Simulation summary

Experimentally, Li (Im-3m) has a volume of 21.61 Å³/atom (293 K, diffraction). We ran PBE on bcc elemental lithium (remark: doubtful: the k-mesh, or the interpolation on it, may be too coarse) and found that its volume per atom is 20.3 Å^3/atom.

When Co3Ag (Pmmm, orthorhombic) is calculated with MACE-MPA-0 (machine-learned potential), the volume per atom is 12.9 Å^3/atom.

We ran vdW-DF-cx on CaInNH2 (P-6m2) and found that its volume per atom is 20.0 Å^3/atom.

We ran PET-MAD-S 1.6 (machine-learned potential) on ordered RuP0.5As0.5 (Pmc2_1, orthorhombic) and found that its volume per atom is 14.5 Å^3/atom.

Experimentally, Te (P3121) has a volume of 33.77 Å³/atom (diffraction). We ran PBE on trigonal tellurium (P3_121, trigonal) and found that its volume per atom is 35.1 Å^3/atom.

When ScTaPd2Sn2 (R3m, rhombohedral) is calculated with PET-OMat-S (machine-learned potential), the volume per atom is 21.0 Å^3/atom.

Experimentally, BaCu2Se2 (I4/mmm) has a volume of 21.52 Å³/atom (diffraction). When BaCu2Se2 (I4/mmm) is calculated with r²SCAN, the volume per atom is 21.7 Å^3/atom.

As measured, unstrained SiC (F-43m) has a volume of 10.35 Å³/atom (diffraction). When 3C-carborundum (F-43m, cubic) (under biaxial strain of -1% in the (001) plane) is calculated with PBE+D3, the volume per atom is 10.3 Å^3/atom.

When CrTaO4 (I41md) (+2.4% biaxial strain in the (110) plane) is calculated with CHGNet 0.3.0 (machine-learned potential), the volume per atom is 11.5 Å^3/atom.

When Eu4Au7Sn9 (P-4m2) is calculated with PBE+U, the volume per atom is 26.3 Å^3/atom.

When HYO2 (Pnma, orthorhombic) is calculated with PBEsol, the volume per atom is 11.7 Å^3/atom.

We ran PET-OMAD-S (machine-learned potential) on Ag2InGaTe4 (Fmm2, orthorhombic) (ε_[010] = +3.6%, uniaxial) and found that its volume per atom is 31.9 Å^3/atom.

When wurtzite BeSe (P63mc) (+3% biaxial strain in the (0001) plane) is calculated with GFN1-xTB (tight binding), the volume per atom is 18.0 Å^3/atom.

We ran PBEsol on ordered Sn0.125Ge0.75Si0.125 (Cm, monoclinic) (under biaxial strain of +3% in the (001) plane) and found that its volume per atom is 24.8 Å^3/atom.

We ran optB88-vdW on ordered Mg0.75Zn0.25O (P4/mmm, tetragonal) and found that its volume per atom is 9.7 Å^3/atom.

When PdNi (P-6m2) (+0.75% biaxial strain in the (10-10) plane) is calculated with AM05, the volume per atom is 12.8 Å^3/atom.

When lithium nickel dioxide (LiNiO2) (P4/mmm, tetragonal) is calculated with vdW-DF, the volume per atom is 8.5 Å^3/atom.

We ran PET-OMAD-S (machine-learned potential) on ordered Al0.5Ga0.5P (Ima2, orthorhombic) and found that its volume per atom is 20.3 Å^3/atom.

When ordered Ti0.25Zr0.75O2 (P-4m2, tetragonal) is calculated with MACE-MPA-0 (machine-learned potential), the volume per atom is 11.4 Å^3/atom.

When ordered Si2.5Ge0.5N4 (Pm, monoclinic) (under biaxial strain of -3% in the (001) plane) is calculated with r²SCAN, the volume per atom is 10.3 Å^3/atom.

Experimentally, Li2Pt (P6/mmm) has a volume of 13.52 Å³/atom (diffraction). We ran r²SCAN on Li2Pt (P6/mmm, hexagonal) and found that its volume per atom is 13.4 Å^3/atom.

When PbSiCSn (P3m1) is calculated with SevenNet-l3i5 (machine-learned potential), the volume per atom is 22.7 Å^3/atom.

When AlB3P4 (Pmm2, orthorhombic) (under 1.5 GPa pressure) is calculated with GFN1-xTB (tight binding), the volume per atom is 17.3 Å^3/atom.

When Ni2GeSi (P21/m) (+2.4% biaxial strain in the (001) plane) is calculated with MACE-MPA-0 (machine-learned potential), the volume per atom is 13.1 Å^3/atom.

We ran PBEsol on Hf2WNb2N5 (Immm, orthorhombic) and found that its volume per atom is 10.7 Å^3/atom.

We ran PBEsol on Pt3NiAl4 (R3, rhombohedral) (under biaxial strain of +1.2% in the (0001) plane) and found that its volume per atom is 14.1 Å^3/atom.

When ordered Ge0.4Si0.6 (Imm2, orthorhombic) is calculated with GFN1-xTB (tight binding), the volume per atom is 22.9 Å^3/atom.

Experimentally, GaAs (F-43m) has a volume of 22.59 Å³/atom (diffraction). When ZB gallium monoarsenide is calculated with PET-OMat-S (machine-learned potential), the volume per atom is 23.8 Å^3/atom.

We ran PBEsol on Cu2MnGaTe4 (I-4, tetragonal) (under biaxial strain of +0.8% in the (001) plane) and found that its volume per atom is 26.5 Å^3/atom.

We ran EAM (force field) on NiCo2PtAl2 (P-4m2, tetragonal) (remark: doubtful: it relaxed to a cell whose proportions differ from the given one's by over 8%) and found that its volume per atom is 15.5 Å^3/atom.

Experiment gives unstrained BN (F-43m) a volume of 5.91 Å³/atom (diffraction). We ran GFN1-xTB (tight binding) on zinc-blende boron nitride (under biaxial strain of -2.4% in the (001) plane) and found that its volume per atom is 5.7 Å^3/atom.

When ordered Ge0.5Si0.5O2 (P1, triclinic) (ordered P1 structure with 25% unlike-atom pairs) is calculated with PBE (remark: doubtful: the cells may differ in a second way, such as a distortion that only some of them made, so their differences needn't come from the stated change), the volume per atom is 16.3 Å^3/atom.